Q: What does r2SCAN give for SrAl4 (I4/mmm)?
A: The atomic volume is 22.2 Å3/atom.

Q: What does PBEsol give for Ca2PI (R-3m, No. 166) (under biaxial strain of -2.4% in the (11-20) plane)?
A: The atomic volume is 27.7 Å3/atom.
Experimentally, unstrained Ca2PI (R-3m) has a volume of 29.75 Å³/atom (diffraction).

Task: estimate the PET-OMAD-S (machine-learned potential) result for NaBi (P4/mmm, No. 123).
Answer: atomic volume 27.8 Å3/atom

Q: What does PET-OMAD-S (machine-learned potential) give for wurtzite InP (P63mc, No. 186)?
A: The atomic volume is 25.4 Å3/atom.
As measured, InP (F-43m) has a volume of 25.03 Å³/atom (diffraction).

Task: estimate the PBEsol result for NaIn (Fd-3m, No. 227) (under biaxial strain of +1.2% in the (001) plane).
Answer: atomic volume 24.6 Å3/atom
Experimentally, unstrained NaIn (Fd-3m) has a volume of 24.63 Å³/atom (diffraction).

Q: What does LDA give for RuO2 (P42/mnm, No. 136) (+0.75% strain applied along the [110] axis)?
A: The atomic volume is 10.1 Å3/atom.
Experimentally, unstrained RuO2 (P42/mnm) has a volume of 10.45 Å³/atom (diffraction).

Task: estimate the PBEsol result for K3NaH4 (Pm-3m, No. 221).
Answer: atomic volume 20.2 Å3/atom

Task: estimate the r2SCAN+D3(BJ) result for LiF (Fm-3m, No. 225) (at 15 GPa).
Answer: atomic volume 7.0 Å3/atom
Experimentally, LiF (Fm-3m) at ambient pressure has a volume of 8.17 Å³/atom (diffraction).